Calculated properties

Calculations on Pb2TiSe2S2 (Fmm2, No. 42) with r2SCAN+rVV10 yield a theoretical energy gap of 1.86 eV.
Experiment gives NbIr (phase not stated) a band gap of 0 eV (a metal, no gap). Calculations on NbIr (P2/m, No. 10) with LDA yield a theoretical energy gap of 0.00 eV.
Calculations on Ag2ZnCl4 (I-4, No. 82) with GFN1-xTB (tight binding) yield a theoretical energy gap of 3.32 eV.
With HSE06, we obtain for Mg2Cd3S5 (I-4m2) (on the lattice of Mg2Cd3Se5) a theoretical energy gap of 2.46 eV.
With HSE06, we obtain for Al2SSe2 (Imm2, No. 44) a theoretical energy gap of 3.30 eV.
Calculations on Sr4Po3S (Pm-3m) with PBEsol+SOC yield a theoretical energy gap of 0.89 eV.
Calculations on MnAu2Ga (Fm-3m, No. 225) (ε_[110] = -1.2%, uniaxial) with LDA yield a theoretical energy gap of 0.00 eV.
Calculations on K2PbHfTe4 (P2/m) (at 0.5 GPa) with PBEsol yield a theoretical energy gap of 0.24 eV.
In experiments on unstrained Cu2ZnSiS4 (wurtz-stannite, Pmn21), the band gap is 3.1 eV (indirect, E parallel to c, extrapolated to 0 K). Calculations on orthorhombic CZSiS (+1.5% (001) biaxial strain, out-of-plane dimension fixed) with HSE06 yield a theoretical energy gap of 2.55 eV.
With HSE06, we obtain for Na6S2Se (I4/mmm, No. 139) a theoretical energy gap of 3.28 eV.
Calculations on ordered ZnS0.5Se0.5 (I-42d, No. 122) (biaxially strained by +0.5% in the (110) plane) with r2SCAN-L yield a theoretical energy gap of 1.93 eV.
With r2SCAN0+SOC, we obtain for BaPBiO6 (P312, No. 149) (constrained to the BaVBiO6 lattice) a theoretical energy gap of 3.35 eV.
Measurements on unstrained AgAlO2 (3-layer polytype, R-3m) find a band gap of 3.2 eV (powder, diffuse reflectance). With evGW0@PBEsol, we obtain for delafossite AgAlO2 (R-3m) (-1.5% biaxial strain in the (10-10) plane) a theoretical energy gap of 2.85 eV.
When unstrained CuBiW2O8 (P1) is measured, the band gap is 1.8 eV (powder, UV-visible absorption). Calculations on CuBiW2O8 (P1) (+0.5% biaxial strain in the (001) plane) with OFR2 yield a theoretical energy gap of 1.24 eV.
With r²SCAN, we obtain for Ti2NbIn (Cmmm, No. 65) a theoretical energy gap of 0.00 eV.
Calculations on Ba3SrAg4Se6 (Cm) (-1.5% biaxial strain in the (100) plane) with r2SCAN+D4 yield a theoretical energy gap of 1.51 eV.
Calculations on ordered Cu2ZrSe1.5S1.5 (Cm, No. 8) with r²SCAN yield a theoretical energy gap of 0.63 eV.
Calculations on Ga6Sb3Se2S (C2/m, No. 12) with vdW-DF-cx yield a theoretical energy gap of 0.00 eV.
Calculations on ScAlN2 (P-4m2) (at 1.5 GPa) with PBEsol yield a theoretical energy gap of 2.04 eV.
Calculations on Mg2Zn4Se5Te (P3m1, No. 156) with HSE06 yield a theoretical energy gap of 1.64 eV.
Calculations on Hf4Ga2CN (P-3m1, No. 164) (constrained to the Ti4Ga2CN lattice) with r²SCAN yield a theoretical energy gap of 0.00 eV.
Calculations on SrMg2AsSb (P3m1) (on the lattice of CaMg2AsSb) with GW (G0W0@HSE06) yield a theoretical energy gap of 1.88 eV.
Calculations on NbCo (P4/mmm) with rVV10 yield a theoretical energy gap of 0.00 eV.
When Mg0.25Zn0.75O (alloy, wurtzite, P63mc) is measured, the band gap is 3.8 eV (film, 300 K, optical absorption). With HSE06, we obtain for MgZn3O4 (P-43m) a theoretical energy gap of 3.05 eV.